{"compound": "AlSc2N3", "space_group": "Pmmn", "method": "PBEsol", "volume per atom [Å³/atom]": 10}
{"compound": "TlK2Cl3", "space_group": "Immm", "system": "(100) plane strained biaxially by +1%", "method": "LDA", "volume per atom [Å³/atom]": 29}
{"compound": "Sn3TeSe8", "space_group": "R-3m", "method": "rVV10", "volume per atom [Å³/atom]": 28}
{"compound": "Zr2As", "space_group": "I4/mmm", "system": "under uniaxial strain of -1% in the [001] direction", "method": "PET-OMAD-S (machine-learned potential)", "volume per atom [Å³/atom]": 19}
{"compound": "CoNb", "space_group": "Pmma", "method": "r2SCAN", "volume per atom [Å³/atom]": 14}
{"compound": "Sn2Ni3Cu3", "space_group": "Fmmm", "method": "PBEsol", "volume per atom [Å³/atom]": 13}
{"compound": "ordered Mg0.5Hg0.5S0.5Se0.25Te0.25", "space_group": "Cm", "method": "PBEsol", "volume per atom [Å³/atom]": 27}
{"compound": "GaNi2Y", "space_group": "P6_3/mmc", "method": "SevenNet-0 (machine-learned potential)", "volume per atom [Å³/atom]": 16}
{"compound": "Al4ZrY", "space_group": "F-43m", "method": "LDA", "volume per atom [Å³/atom]": 18}
{"compound": "delafossite AlAgO2", "space_group": "R-3m", "system": "under 3 GPa", "experimental value": "AlAgO2 (P63/mmc) at ambient pressure: volume 11.09 Å³/atom (diffraction)", "method": "PBEsol", "volume per atom [Å³/atom]": 11}
{"compound": "CoTi2", "space_group": "I4/mcm", "experimental value": "CoTi2 (Fd-3m): volume 12.70 Å³/atom (diffraction)", "method": "r2SCAN", "volume per atom [Å³/atom]": 15}
{"compound": "Al4NAsSb2", "space_group": "R3m", "method": "HSE06", "volume per atom [Å³/atom]": 23}
{"compound": "Pb3C2Ge", "space_group": "Imm2", "method": "PBEsol", "volume per atom [Å³/atom]": 22}
{"compound": "HfBa2S4", "space_group": "I4/mmm", "method": "AM05", "volume per atom [Å³/atom]": 27}
{"compound": "GaCo3Sc2", "space_group": "R-3m", "system": "under 2.5 GPa", "method": "CHGNet 0.3.0 (machine-learned potential)", "volume per atom [Å³/atom]": 14}
{"compound": "BeAg2PbTe3Se", "space_group": "P1", "method": "r2SCAN", "volume per atom [Å³/atom]": 30}